Formula & Symmetry & System & expt. & Theory & Remark & Result \\
\hline
GaPO$_{4}$ (gallium phosphate) & I$\bar{4}$, No. 82 & - & GaPO4 (α-quartz homeotype, P3121): density = 3.57 g/cm³ (single crystal, 298 K) & r²SCAN & - & ρ$_{calc}$ 3.07 g/cm^3; ΔE vs. competing phases 7 meV/atom; E$_{coh}$ 5.21 eV/atom \\
ScZr$_{2}$N$_{3}$ & C2/m, No. 12 & spin-orbit: if heavy & - & r²SCAN & - & lowest principal value of ρ$_{e}$-ph at room temperature from r2SCAN with any correction for spin-orbit interaction 15.85 μΩ·cm; resistivity along the most resistive direction divided by that along the least resistive (r²SCAN, any spin-orbit correction included) 1.17; r2SCAN Ziman electron-phonon resistivity at 77 K, SOC-corrected where applicable 1.19 μΩ·cm; temperature coefficient of resistivity (TCR) due to electron-phonon scattering at room temperature 0.454 % per K; Drude relaxation time at room temperature (r2SCAN, with any spin-orbit correction) 7.0 fs; plasma frequency ω$_{p}$ (r²SCAN, with any spin-orbit correction) 6.41 eV \\
Ag$_{3}$HfTe$_{4}$ & P$\bar{4}$3m, No. 215 & - & - & r²SCAN & without scattering by electrons; metallic, and in good metals electrons carry most of the heat; the lattice part leaves out scattering by electrons, so may be too high & r2SCAN-BTE κ$_{l}$ ∥ a at room temperature 1.06 W/m·K; κ$_{ph}$(300 K) parallel to b from the Peierls–Boltzmann equation at the r²SCAN level 1.06 W/m·K; κ$_{ph}$ ∥ c (300 K, BTE, r2SCAN) 1.06 W/m·K; r2SCAN-BTE orientationally averaged lattice thermal conductivity at room temperature in the isotopically pure limit 1.06 W/m·K; largest principal value of the r2SCAN BTE lattice thermal conductivity tensor at room temperature 1.06 W/m·K \\
β′-As2Te3 & P21/m & - & - & r²SCAN+rVV10 & - & modulus of rigidity (G) 20 GPa; Young's modulus 48 GPa \\
La$_{2}$Rh$_{4}$Ga$_{3}$ & Cmce, No. 64 & - & - & r²SCAN & - & electrical resistivity due to phonon scattering at room temperature along the least resistive direction 56.22 μΩ·cm \\
Hg2CdS3 & Cc & - & - & r²SCAN+rVV10 & - & ρ$_{calc}$ 6.64 g/cm^3; ΔE vs. competing phases 32 meV/atom; E$_{coh}$ 2.40 eV/atom \\
Ho$_{2}$Ta$_{2}$C$_{3}$ & C2/m, No. 12 & - & - & Meep, on r²SCAN & - & image contrast of the mask's dense lines 98.0 %; mask ΔBF between two pitches 5.5 nm \\
Mg$_{2}$ZnP$_{2}$ & P3m1, No. 156 & - & - & ensemble Monte Carlo (on r²SCAN's valleys corrected by HSE06) & with couplings borrowed from higher states & average electron transit velocity for the first 50 nm traveled in a 100 kV/cm field 1.10 10⁷ cm/s; electron drift velocity v$_{d}$ at E = 100 kV/cm 1.12 10⁷ cm/s \\
Ba$_{2}$Cu$_{2}$ThTe$_{5}$ & C2/m, No. 12 & - & - & r²SCAN+rVV10 & - & largest principal value of the r2SCAN BTE lattice thermal conductivity tensor at room temperature 2.06 W/m·K \\
Ba$_{2}$SrUO$_{6}$ & P2$_{1}$/c, No. 14 & - & - & r²SCANh & - & net spin moment 0.00 μB/atom \\
Ga5As3S3 & Pmm2 & - & - & HSE06 & - & hole Fermi surface complexity factor (HSE06) 5.7; HSE06 hole effective mass along the lightest direction 0.11 m0; smallest HSE06-calculated vertical energy distance from the hole band to the next band near the VB edge 0.43 eV; assured p-type complexity factor at the HSE06 level 5.7; assured valence-band density of states effective mass at the HSE06 level 0.91 m0 \\
(001) CoPt$_{3}$Bi$_{8}$ surface & P2/m, No. 10 & spin-restricted & - & r²SCAN+rVV10 & - & γ$_{surf}$ 1.00 J/m2 \\
(001) Mg$_{2}$CdZn$_{2}$S$_{5}$ surface & I$\bar{4}$m2, No. 119 & - & - & r²SCAN & - & γ$_{surf}$ 0.71 J/m2 \\
ordered ZnSe$_{0.2}$S$_{0.8}$ & I$\bar{4}$m2, No. 119 & - & - & HSE06 & - & calculated band gap E$_{g}$ 3.11 eV \\
zincblende manganese sulfide & - & - & volume = 21.95 Å³/atom (diffraction) & r²SCAN+rVV10 & - & cell volume per atom 21.0 Å³ per atom \\
LaPd4Sb2 & P42/mnm & (201) surface & - & r²SCAN & - & work function φ 4.12 eV \\